1. ZrW3C4 in R-3m: DFT-PBEsol bulk modulus B_0 348 GPa
2. yttrium aluminum oxide YAl3O6 in R3: DFT (LDA) bulk modulus B_0 210 GPa
3. InAl2Sb2As in P3m1: SevenNet-l3i5 (machine-learned potential) bulk modulus B_0 50 GPa
4. Al4Sb3As in P-43m: DFT-PBEsol bulk modulus B_0 57 GPa
5. Si9Ge3N16 in P1: PET-OMat-S (machine-learned potential) bulk modulus B_0 202 GPa
6. barium lead tin oxide Ba2PbSnO6 in P4/mmm: MACE-MPA-0 (machine-learned potential) bulk modulus B_0 113 GPa
7. cubic lead(II) titanate in Pm-3m, initial space group: Pm-3m: DFT-PBEsol bulk modulus B_0 190 GPa [experimental value: PbTiO3 (tetragonal perovskite, P4mm): bulk modulus 82.4 GPa (298 K, Birch-Murnaghan fit with K0' fixed at 4, high-pressure X-ray diffraction)]
8. tungsten molybdenum oxide WMoO4 in Cm: PET-OMat-S+D3(BJ) (machine-learned potential) bulk modulus B_0 103 GPa
9. bcc elemental lithium: DFT (r2SCAN) bulk modulus B_0 13 GPa [experimental value: bulk modulus 11.6 GPa (experimental value quoted from Kittel's table)]
10. In2GeSnO7 in Cm: MACE-MPA-0+D3(BJ) (machine-learned potential) bulk modulus B_0 99 GPa
11. tungsten molybdenum sulfide WMo3S8 in Pmm2: SevenNet-0+D3(BJ) (machine-learned potential) bulk modulus B_0 72 GPa
12. gallium indium aluminum nitride GaInAl2N4 in P2/m: MACE-MPA-0 (machine-learned potential) bulk modulus B_0 232 GPa
13. In5PAs3Sb in Cm: PET-MAD-S 1.6 (machine-learned potential) bulk modulus B_0 55 GPa
14. rock-salt InSe in Fm-3m: SCAN bulk modulus B_0 65 GPa [experimental value: bulk modulus 51.2 GPa (rock-salt, high-pressure phase, extrapolated to zero pressure, powder XRD)]
15. Al4As3P in P-43m: GFN1-xTB (tight binding) bulk modulus B_0 68 GPa
16. rubidium potassium magnesium fluoride RbKMg2F6 in P4/mmm: SevenNet-l3i5 (machine-learned potential) bulk modulus B_0 65 GPa